ZrTaC2 [R-3m] was studied in MACE-MPA-0 (machine-learned potential), where its volume equals 12 Å³ per atom.

Hf4CrN5 [I4/m] was studied in LAK, where its calculated band gap equals 0.0 eV.

Within PBEsol, ordered Si0.5Ge0.5 [No. 160] is found to have a density of 3.929 g/cm³, a mean distance to the nearest neighbour of 2.385 Å, a lattice constant a of 3.921 Å, a lattice constant c of 47.96 Å and a mean distance from the Ge site to its 4 nearest neighbours of 2.411 Å.

Within PBEsol+D3, orthorhombic MgSiN2 [No. 33] (+1.6% biaxial strain in the (001) plane) is found to have a hole mass (harmonic mean over directions) of 1.341 m_e.

Within PBEsol, PbSnP2 [R3m] is found to have a mean electron effective mass of 0.37 electron masses.

Li2Ce [Fd-3m] was studied in PBEsol, where its net magnetic moment equals 0.6 μB per atom.

GeSi6 [No. 160] was studied in PBE, where its volume equals 21 Å³ per atom.

Within PBE, Hf4CrSi [No. 124] is found to have a formation energy of -0.3 eV per atom.

Within MACE-MPA-0 (machine-learned potential), ordered Cs0.5Rb0.5Cl0.5I0.5 [No. 99] (-3.6% biaxial strain in the (001) plane, other dimensions held) is found to have an energy relative to the unstrained cell of 14.10 meV/atom and a mean in-plane stress, positive in tension of -1.403 GPa.

Within PBE, nantokite (CuCl) is found to have a bulk modulus of 49 GPa. When CuCl (F-43m) is measured, the bulk modulus is 40 GPa (zincblende).

Fe [Fm-3m] was studied in PBEsol (remark: doubtful), where its elastic constant C44 equals 263.1 GPa, its Poisson's ratio (Hill average) equals 0.252, its longitudinal speed of sound in a polycrystal equals 7.834 km/s, its transverse speed of sound in a polycrystal equals 4.511 km/s and its elastic Debye temperature equals 692.1 K. In the lab, Fe (Im-3m) shows a longitudinal speed of sound of 5.84 km/s. In the lab, Fe (phase not stated) shows a transverse speed of sound of 3240 m/s (polycrystal, 293 K, isotropic, unbounded solid). In the lab, Fe (α) shows a Poisson's ratio of 0.29 (298 K, isotropic solid). In the lab, Fe (α, Im-3m) shows a Debye temperature of 470 K (bulk).

Within PBEsol, a sheet of HfSnS4 is found to have a lattice constant a of 3.609 Å, a lattice constant b of 6.337 Å, a mean distance to the nearest neighbour of 2.537 Å and a height between the outermost atoms of 2.922 Å.

Within PBE, orthorhombic tridymite (SiO2) [C2221] (+1% biaxial strain in the (001) plane) (remark: without LO-TO splitting) is found to have a highest zone-center phonon frequency of 1215 cm⁻¹. Experimentally, unstrained SiO2 (P42/mnm) has a highest zone-centre phonon of 966.2 cm⁻¹ (Raman).

Within SevenNet-0 (machine-learned potential), Sc2Ge2O5 [No. 164] (remark: doubtful: it includes the strain energy of another functional's geometry) is found to have a formation energy of -2.1 eV per atom.

Within PET-OMat-S (machine-learned potential), rhombohedral Al4C3 (+0.8% biaxial strain in the (0001) plane) is found to have a volume of 12 Å³ per atom. When unstrained Al4C3 (R-3m) is measured, the volume is 11.42 Å³/atom (diffraction).

Within PBE, BaPb3Al2Nb2O12 [No. 107] is found to have a volume of 13 Å³ per atom.